Relaxed structures from a DFT study of C on Ge's site in GeO2 (P3121)

They can include metastable forms and reference structures, such as a clean host or a free molecule. Learned potentials proposed many of the starting structures, and made any amorphous part.

A periodic cell (CGe23O48, charge +4), relaxed in HSE06 with forces of up to 0.33 eV/Å left:
72
Lattice="-4.9875 -8.6387 0 -9.9751 0 0 0 0 -11.3487" pbc="T T T"
Ge -8.695 -6.369 -11.335
Ge -1.173 -1.912 -11.291
Ge -6.199 -2.089 -11.215
O -9.367 -4.789 -10.911
O -4.171 -4.471 -10.873
O -1.825 -0.368 -10.816
O -6.926 -0.526 -10.505
O -12.291 -7.097 -10.205
O -8.897 -7.368 -9.895
O -6.404 -3.141 -9.854
O -11.181 -2.92 -9.809
C -11.911 -8.257 -9.659
Ge -5.265 -4.437 -9.48
Ge -10.115 -4.227 -9.474
Ge -2.863 -0.072 -9.424
O -12.454 -6.056 -9.264
O -6.124 -5.919 -9.149
O -3.885 -1.435 -9.004
O -11.184 -5.726 -8.773
O -11.608 -8.354 -8.424
O -9.111 -4.297 -8.062
O -6.861 -8.375 -8.008
O -4.324 -4.065 -8.05
Ge -6.105 -6.842 -7.653
Ge -3.717 -2.482 -7.597
Ge -11.102 -6.965 -7.328
O -4.47 -7.069 -7.077
O -2.068 -2.754 -7.07
O -9.455 -7.186 -6.933
Ge -8.664 -3.361 -6.656
O -6.984 -2.981 -6.73
O -6.952 -6.01 -6.329
O -12.047 -6.163 -6.168
O -9.558 -1.947 -6.22
O -4.519 -1.716 -6.226
Ge -8.498 -6.407 -5.659
Ge -1.273 -2.01 -5.706
Ge -3.761 -6.357 -5.646
Ge -6.091 -2.004 -5.546
O -9.112 -4.674 -5.341
O -6.818 -0.431 -5.227
O -1.793 -0.429 -5.182
O -4.254 -4.761 -5.094
O -11.343 -3.088 -4.304
O -13.869 -7.388 -4.244
O -8.662 -7.292 -4.182
O -6.142 -2.919 -4.036
Ge -10.217 -4.317 -3.835
Ge -7.81 -0.065 -3.794
Ge -5.285 -4.399 -3.73
Ge -2.728 -0.078 -3.741
O -10.982 -5.863 -3.641
O -6.37 -5.671 -3.263
O -8.78 -1.448 -3.33
O -3.816 -1.381 -3.267
O -11.835 -8.258 -2.393
O -9.229 -4.003 -2.439
O -6.717 -8.371 -2.339
O -4.244 -4.003 -2.226
Ge -11.078 -6.712 -2.094
Ge -6.226 -6.762 -1.872
Ge -8.668 -2.424 -1.876
Ge -3.714 -2.268 -1.774
O -4.532 -6.781 -1.385
O -9.568 -7.099 -1.316
O -7.029 -2.624 -1.284
O -2.114 -2.672 -1.222
O -11.969 -5.578 -1.054
Ge -3.701 -5.324 -0.953
O -7.064 -6.054 -0.512
O -9.5 -1.757 -0.483
O -4.633 -1.587 -0.448
